r2SCAN+D3(BJ) run on Na2ThBr6 (P-31m, no. 162) finished: volumetric mass density = 4.238 g cm⁻³, ⟨d_NN⟩ = 2.874 Å, a = 7.334 Å, lattice constant c = 6.371 Å, average distance from the Na site to its 6 nearest neighbors = 2.953 Å
DFT-r2SCAN run on CaMgSb (I4/mmm, no. 139) finished: heat of formation = -0.87 eV per atom
TASK run on M'-YTaO4, +4.5% shear strain between [010] and [100] finished: calculated E_g^dir = 5.591 eV; vs lab value: unstrained YTaO4 (C2/c): band gap 5.0 eV (transmittance)
RS-DDH run on Na2ThP2 (P-3m1, no. 164), +1.5% uniaxial strain along [0001] finished: calculated band gap = 2.05 eV
DFT-PBEsol run on CdBe7S5Se3 (P3m1, no. 156), +1% biaxial strain in the (0001) plane finished: low-frequency dielectric constant = 8.1
vdW-DF-cx run on Zr3Te5Se (R3) finished: average volume per atom = 28.3 Å³ per atom
HSE12 run on Fr2RbBiH6 (Fm-3m, no. 225) finished: calculated band gap = 2.64 eV
DFT-PBEsol run on η-Ti3N2 finished: average DOS within approximately ±0.2 eV of the Fermi level = 0.692 states/eV per atom, Voigt–Reuss–Hill shear modulus = 50.69 GPa, polycrystalline Young's modulus (Hill) = 140.8 GPa, C11 = 409.4 GPa, C12 = 105.7 GPa, C13 = 102.5 GPa